Simulation summary

| formula | symmetry | case | method | average volume per atom [Å^3/atom] | expt. |
|---|---|---|---|---|---|
| rhombohedral perovskite lanthanum gallium oxide | - | at 3 gigapascals | r2SCAN | 11.7 | LaGaO3 (R-3c) at ambient pressure: volume 11.91 Å³/atom (diffraction) |
| orthorhombic AgAu7CuSn3 | Imm2 | +2.4% strain applied along the [010] axis | PBEsol | 18.0 | - |